Crystal  Symmetry  System  Method  Remark  Result  observed
monoclinic Se1 Sn2 Te5 Ti1  Cm  -  r2SCAN+rVV10  doubtful: it includes the strain energy of another functional's geometry  energy of mixing from Sn2TiSe6 and Sn2TiTe6 in the P-31m structure 2.210 meV/atom  -
Ti8C4O3  C2/m  -  DFT-PBEsol  -  density of states within about 0.4 eV of the Fermi level 0.416 states/eV per atom  -
hexagonal Ca1 H1 P1 Zn1  P6_3mc  -  DFT-r2SCAN  -  volume 16.6 Å³ per atom  -
trigonal Al3 Nb1 Ti2(11-20) surface  P-3m1  9.0 Å slab  DFT-PBEsol  -  mean distance to the nearest neighbour 2.662 Å; distance between the film's outermost nuclei 7.149 Å; shortest distance between two atoms 2.605 Å  -
hexagonal Mo1 Ru5  P-6m2  W substitutional on Mo, 16.7% W doping  HSEsol  -  density of states within about 0.4 eV of the Fermi level 0.698 states/eV per atom  -
Ni2B  I4/mcm  S substituting for B, 1 in 8  r2SCAN+SOC  doubtful: it includes the strain energy of another functional's geometry  substitution energy 1.32 eV  -
tetragonal Bi1 Sc1 Zr1  I4/mmm  Hf substitutional on Zr, 1 of 10 replaced  DFT-r2SCAN  -  substitution energy 0.34 eV  -
orthorhombic Ca2 Mn1 O4  Cmce  -  DFT (LDA)  not the ground state  largest spin moment on one atom 2.566 μB  Ca2 Mn1 O4 (I41/acd): ordered moment 2.6 μB (for Mn, 1.5 K, neutron powder diffraction)
Sr2SiO4  Fddd  (010) surface, 7.6 Å film  DFT-r2SCAN  -  surface energy 1.25 J/m²  -
hexagonal In3 Rh1 Sc3 Sn2(10-10) surface  P-62m  19.0 Å slab  DFT-PBEsol  -  work function 3.89 eV  -
monoclinic Ba1 Bi4 O12 Sr1  C2/m  -  DFT-r2SCAN  -  formation energy -1.52 eV per atom  -
TiS  P63/mmc  Se substituting for S, 4.17% Se  DFT-HSE06  -  density of states within about 0.4 eV of the Fermi level 0.369 states/eV per atom  -
Mg2Cd3S4Se  R3m  (11-20) surface, 8.2 Å film  DFT-HSE06  -  ionization potential 6.59 eV  -
BaPdI4O12  P1  neutral O vacancy (site 9 of 12), 36-atom cell, from the pure elements  DFT-r2SCAN  -  formation energy 1.64 eV  -
zircon-type LaVO4  -  K substitutional on La, 1 of 6 replaced  r2SCAN0  doubtful  net spin moment of the cell 2 μB; largest spin moment on one atom 0.524 μB  -
monoclinic S7 Te1 W4  Pm  Cl substitutional on S (site 7 of 7), 1 of 28 replaced  r2SCAN+D3(BJ)  -  lattice constant a 5.534 Å; lattice constant b 3.208 Å; lattice constant c 12.78 Å; mean distance from the doped site to its 3 nearest neighbours 2.503 Å; change in volume per atom -0.245 %  -
monoclinic Ag1 Ba1 Sb1 Se3  P2_1/m  -  DFT-HSE06  -  computed band gap 1.21 eV  -
orthorhombic Co1 Ni3 Ru3  Imm2  -  DFT-HSE06  doubtful: the cell isn't fully relaxed  density of states within about 0.4 eV of the Fermi level 0.482 states/eV per atom; spin polarisation near the Fermi level -27.31 %; largest spin moment on one atom 2.142 μB  -
orthorhombic Si1 Ti1(100) surface  Cmmm  12.6 Å slab  DFT-HSE06  doubtful: it includes the strain energy of another functional's geometry  surface energy 1.69 J/m²  -
orthorhombic Mo1 Nb1 S8 Ta1 Zr1  Pmm2  -  r2SCAN+rVV10  -  density of states within about 0.4 eV of the Fermi level 0.366 states/eV per atom; spin polarisation near the Fermi level 20.34 %; largest spin moment on one atom 0.439 μB  -
Ti3Pt2NiGe3  P3m1  neutral Ti vacancy (next to 6 Ge, 3 Ni and 1 Pt), 36-atom cell, from the pure elements  r2SCAN+rVV10+SOC  -  formation energy 4.81 eV  -
trigonal Bi2 Ca2 Se5  P-3m1  -  mBEEF  -  computed widest gap near the Fermi level 1.298 eV; computed gap between filled and empty levels 1.298 eV  -
tetragonal Al4 Ir3 Pt1  P4/mmm  neutral Al vacancy defect (13-fold site), 32-atom supercell, elemental reference states  optB88-vdW  doubtful: it includes the strain energy of another functional's geometry  formation energy 1.84 eV  -
trigonal C2 N3 Ta4 W1  P3m1  neutral W vacancy defect, 40-atom supercell, elemental reference states  SevenNet-l3i5 (machine-learned potential)  -  formation energy 2.17 eV  -